First-principles data

We ran SevenNet-l3i5 (machine-learned potential) on orthorhombic BrF3K4 [Pmmm] (remark: without LO-TO splitting) and found that its maximum zone-center phonon frequency (no LO-TO splitting) is 225 1/cm. When triclinic C26H26Br2N2O3 [P-1] is calculated with r2SCAN+D3(BJ) (remark: without LO-TO splitting), the maximum zone-center phonon frequency (no LO-TO splitting) is 3270 1/cm. We ran MACE-MPA-0 (machine-learned potential) on tetragonal CoMn14Ru [P4/mmm] (remark: without LO-TO splitting) and found that its maximum zone-center phonon frequency (no LO-TO splitting) is 198 1/cm. We ran MACE-MPA-0 (machine-learned potential) on BaBi2 [P21/m] (remark: without LO-TO splitting) and found that its maximum zone-center phonon frequency (no LO-TO splitting) is 100 1/cm. When MgZrS2 [P63/mmc] is calculated with DFT-PBEsol (remark: without LO-TO splitting), the maximum zone-center phonon frequency (no LO-TO splitting) is 414 1/cm. When tetragonal Cu2PdSi [I4/mmm] is calculated with PET-OMat-S (machine-learned potential) (remark: without LO-TO splitting), the maximum zone-center phonon frequency (no LO-TO splitting) is 227 1/cm. When orthorhombic Hg3Se3SnTe [Amm2] is calculated with DFT-PBEsol (remark: without LO-TO splitting), the maximum zone-center phonon frequency (no LO-TO splitting) is 153 1/cm. When monoclinic C28H16S2 [P2_1/c] (at 1.5 GPa) is calculated with PET-OMAD-S+D3(BJ) (machine-learned potential) (remark: without LO-TO splitting), the maximum zone-center phonon frequency (no LO-TO splitting) is 3155 1/cm. We ran DFT-PBEsol on monoclinic MoSi2Zr2 [C2/m] (remark: without LO-TO splitting) and found that its maximum zone-center phonon frequency (no LO-TO splitting) is 498 1/cm. We ran DFT-PBEsol on orthorhombic F8GaNb [Cmmm] (remark: without LO-TO splitting) and found that its maximum zone-center phonon frequency (no LO-TO splitting) is 738 1/cm. We ran BEEF-vdW on hexagonal CsLuTe2 [P6_3/mmc] (remark: without LO-TO splitting) and found that its maximum zone-center phonon frequency (no LO-TO splitting) is 145 1/cm. We ran DFT-PBEsol on α-Y2Si2O7 [P-1] (+1% uniaxial strain along [001]) (remark: without LO-TO splitting) and found that its maximum zone-center phonon frequency (no LO-TO splitting) is 1013 1/cm. When Ga5Al3Te3Se5 [P3m1] is calculated with MACE-MPA-0+D3(BJ) (machine-learned potential) (remark: without LO-TO splitting), the maximum zone-center phonon frequency (no LO-TO splitting) is 408 1/cm. When BaLuAgS2Te [Cmcm] is calculated with PET-MAD-S 1.6+D3(BJ) (machine-learned potential) (remark: without LO-TO splitting), the maximum zone-center phonon frequency (no LO-TO splitting) is 269 1/cm. We ran DFT-HSE06 on monoclinic SSc6SiTe4 [C2/m] (remark: without LO-TO splitting) and found that its maximum zone-center phonon frequency (no LO-TO splitting) is 405 1/cm. We ran MACE-MPA-0 (machine-learned potential) on tetragonal AgLuP2 [P4/nmm] (remark: without LO-TO splitting) and found that its maximum zone-center phonon frequency (no LO-TO splitting) is 266 1/cm. We ran PET-OMat-S (machine-learned potential) on orthorhombic Al2CoNi [Amm2] (remark: without LO-TO splitting) and found that its maximum zone-center phonon frequency (no LO-TO splitting) is 408 1/cm. We ran DFT-HSE06 on L12 Pd3Ti [Pm-3m] (+1.2% biaxial strain in the (111) plane) (remark: without LO-TO splitting) and found that its maximum zone-center phonon frequency (no LO-TO splitting) is 216 1/cm. We ran DFT-PBEsol on YPt2Al [P63/mmc] (remark: without LO-TO splitting) and found that its maximum zone-center phonon frequency (no LO-TO splitting) is 303 1/cm. We ran DFT-PBEsol on orthorhombic LaLu2O4 [Cmcm] (remark: without LO-TO splitting) and found that its maximum zone-center phonon frequency (no LO-TO splitting) is 529 1/cm. We ran DFT-PBEsol on NbCrPt6 [P-6m2] (remark: without LO-TO splitting) and found that its maximum zone-center phonon frequency (no LO-TO splitting) is 201 1/cm. We ran HSE06+D3 on rhombohedral AsCl3 (arsenous chloride) [R-3] (at 1.5 GPa) (remark: without LO-TO splitting) and found that its maximum zone-center phonon frequency (no LO-TO splitting) is 409 1/cm. When Ce2STeH2 [P-3m1] is calculated with SevenNet-l3i5 (machine-learned potential) (remark: without LO-TO splitting), the maximum zone-center phonon frequency (no LO-TO splitting) is 933 1/cm. When orthorhombic Fe3O5Sr2 [Immm] is calculated with MACE-MPA-0 (machine-learned potential) (remark: without LO-TO splitting), the maximum zone-center phonon frequency (no LO-TO splitting) is 446 1/cm. When monoclinic As2Bi2Ni2Pd2Zr3 [Pm] is calculated with PET-OMat-S (machine-learned potential) (remark: without LO-TO splitting), the maximum zone-center phonon frequency (no LO-TO splitting) is 259 1/cm. When monoclinic Mg2Mn4SSe4Te [Cm] is calculated with PET-OMat-S (machine-learned potential) (remark: without LO-TO splitting), the maximum zone-center phonon frequency (no LO-TO splitting) is 306 1/cm. We ran PET-OMat-S (machine-learned potential) on cubic AsCoPd [F-43m] (remark: without LO-TO splitting) and found that its maximum zone-center phonon frequency (no LO-TO splitting) is 222 1/cm. We ran PET-OMat-S (machine-learned potential) on Ge3SeTe2 [Pmmn] (remark: without LO-TO splitting) and found that its maximum zone-center phonon frequency (no LO-TO splitting) is 174 1/cm. When hexagonal SiSn [P6_3mc] is calculated with GFN1-xTB (tight binding) (remark: without LO-TO splitting), the maximum zone-center phonon frequency (no LO-TO splitting) is 361 1/cm. As measured, ZnGeN2 (Pna21) has a highest zone-centre phonon of 785.9 cm⁻¹ (single crystal, polarized micro-Raman). When rhombohedral ZnGeN2 (zinc germanium nitride) [R-3m] is calculated with DFT-PBEsol (remark: without LO-TO splitting), the maximum zone-center phonon frequency (no LO-TO splitting) is 868 1/cm. When Co6Zn3Al2Ga [Cmmm] is calculated with PET-OMat-S (machine-learned potential) (remark: without LO-TO splitting), the maximum zone-center phonon frequency (no LO-TO splitting) is 354 1/cm. We ran SevenNet-l3i5 (machine-learned potential) on AuBSe2 [I-42d] (remark: without LO-TO splitting) and found that its maximum zone-center phonon frequency (no LO-TO splitting) is 506 1/cm.